Calculated properties

ordered AlP0.375As0.625 in Pm
functional: PBEsol
remark: without LO-TO splitting
highest optical phonon frequency at Γ: 434 cm⁻¹

SnHgSTe in Pmn21
functional: LDA
average DOS within approximately ±0.2 eV of the Fermi level: 0.091 states/eV per atom

SiSCl2 in C2/m
functional: vdW-DF
formation enthalpy: -0.38 eV/atom

Fe2Co2Ni in R3m, -1.5% biaxial strain in the (0001) plane
functional: SevenNet-0 (machine-learned potential)
energy difference ΔE with respect to the unstrained lattice: 2.208 meV atom⁻¹
mean in-plane normal stress in the tension-positive convention: -1.200 GPa

hexagonal WSi2 in P6222, -2.4% biaxial strain in the (0001) plane
functional: PET-OMat-S (machine-learned potential)
mean atomic volume: 13.2 Å^3/atom
expt.: unstrained WSi2 (I4/mmm): volume = 13.48 Å³/atom (diffraction)

rock-salt YP in Fm-3m
functional: PET-OMAD-S (machine-learned potential)
remark: without LO-TO splitting
highest optical phonon frequency at Γ: 247 cm⁻¹

TaRe in Cmmm, -0.5% axial strain in the [010] direction
functional: LDA
remark: without LO-TO splitting
highest optical phonon frequency at Γ: 212 cm⁻¹

ordered Si0.5Sn0.5 in P63mc
functional: PBEsol
polycrystalline shear modulus in the Voigt-Reuss-Hill approximation: 38.44 GPa
aggregate Young's modulus Y (VRH): 95.66 GPa
stiffness matrix element C11: 119.8 GPa
stiffness matrix element C12: 38.64 GPa
stiffness matrix element C13: 26.80 GPa
stiffness matrix element C33: 137.3 GPa